Computed values

r2SCAN gives Ni3La7 (P6_3mc) a bulk modulus of 42 GPa.
r2SCAN+rVV10 predicts that Al5Se8 (F-43m) has a bulk modulus of 61 GPa.
r2SCAN predicts that ZnGa2SiAs4 (I-42m) has a bulk modulus of 75 GPa.
r2SCAN+rVV10 predicts that calcite-type FeBO3 (R-3c) has a bulk modulus of 199 GPa. Experimentally, FeBO3 (R-3c) has a bulk modulus of 200.1 GPa (rhombohedral calcite-type, low-pressure high-spin, single crystal, 298 K, single-crystal XRD).
r2SCAN gives Lu2Te3 (Fddd) a bulk modulus of 36 GPa.
r2SCAN gives InLaO (P4/nmm) a bulk modulus of 57 GPa.
r2SCAN gives Zr8C4O3 (R-3m) a bulk modulus of 195 GPa.
r2SCAN gives Sc5Si6 (Cmmm) a bulk modulus of 106 GPa.
r2SCAN predicts that Nb5Sr3O15 (C2/m) has a bulk modulus of 200 GPa.
r2SCAN predicts that La3As2Cl (Immm) has a bulk modulus of 61 GPa.
r2SCAN+U gives CuPO3F (P2_1/c) a bulk modulus of 28 GPa.
r2SCAN gives Fe6ZnInN2 (R-3m) a bulk modulus of 159 GPa.
r2SCAN gives CdNaPO4 (Pnma) a bulk modulus of 88 GPa.
r2SCAN predicts that Zr3SbN (Cmcm) has a bulk modulus of 150 GPa.
r2SCAN gives rhombohedral Sn2K2O3 (R-3m) a bulk modulus of 33 GPa.
r2SCAN+D4 gives 1T-RhTe2 (P-3m1) a bulk modulus of 57 GPa.
r2SCAN gives CsGdCdSe3 (Cmcm) a bulk modulus of 24 GPa.
r2SCAN gives ZnKSb (P6_3/mmc) a bulk modulus of 29 GPa.
r2SCAN predicts that BaLiGe2 (Pnma) has a bulk modulus of 39 GPa.
r2SCAN predicts that WZnN2 (P6_3/mmc) has a bulk modulus of 289 GPa.
r2SCAN predicts that MnSb3 (Im-3) has a bulk modulus of 41 GPa.
r2SCAN predicts that SrMgAg2 (Pna21) has a bulk modulus of 44 GPa.
r2SCAN gives CoVNb (Cmcm) a bulk modulus of 202 GPa.
r2SCAN+rVV10 predicts that trigonal BiPO4 has a bulk modulus of 69 GPa. When BiPO4 (P21/c) is measured, the bulk modulus is 117 GPa (high-pressure powder X-ray diffraction).
r2SCAN predicts that Mo4Ta (I4/m) has a bulk modulus of 261 GPa.
r2SCAN gives Rh3Ru2FeTiMgB2 (P2/m) a bulk modulus of 219 GPa.
r2SCAN gives TiYB4 (P6/mmm) a bulk modulus of 206 GPa.
r2SCAN+U predicts that Cu2Ta2O7 (P-1) has a bulk modulus of 84 GPa.
r2SCAN predicts that Mn8H5 (P-4m2) has a bulk modulus of 101 GPa.
r2SCAN+rVV10 predicts that Sb3Se4 (C2/m) has a bulk modulus of 32 GPa.
r2SCAN predicts that RhSi2 (Fm-3m) has a bulk modulus of 172 GPa.
r2SCAN predicts that Zr5Si3 (I4/mcm) has a bulk modulus of 133 GPa.